formula & symmetry & case & experimental value & functional & computed bandgap energy [eV] \\
\hline
elemental nitrogen & P6$_{3}$/mmc & uniaxially strained by +4.5% along [11$\bar{2}$0] & N2 (Pa-3): optical gap = 8.5 eV (film, 6 K, VUV absorption) & HSE06+D3 & 9.2 \\
Al$_{2}$GaBN$_{4}$ & Pm & - & - & DD-r2SCANH & 4.8 \\
Mo$_{4}$S$_{5}$Se$_{3}$ & P3m1 & - & - & HISS & 0.6 \\
LaMg intermetallic & Cmcm & - & LaMg (Pm-3m): band gap = 0 eV (a metal, no gap) & r²SCAN & 0.0 \\
scandium monosilicate & Cmc2$_{1}$ & - & - & HSE & 6.0 \\
FeCoS2 & P-4m2 & on the lattice of MnCoS2 & - & LDA & 0.0 \\
fluorite-type mercury(II) fluoride & - & - & - & LDA & 0.8 \\
SrCa3S4 & P4/mmm & +1.5% uniaxial strain along [110], other dimensions held & - & HSE & 3.4 \\
ScZrIr$_{2}$ intermetallic & Fm$\bar{3}$m & - & - & r²SCAN & 0.0 \\
ScRh3B2 & P6/mmm & +4.5% shear strain between [0001] and [1-100] & - & LDA & 0.0 \\
calcium lithium arsenide (CaLi$_{2}$As$_{2}$) & P$\bar{3}$m1 & - & - & HSE12 & 0.0 \\
HfZrTiS₆ & #156 & ε_[112̄0] = -1.5%, uniaxial & - & HSE06+D3(BJ) & 0.9 \\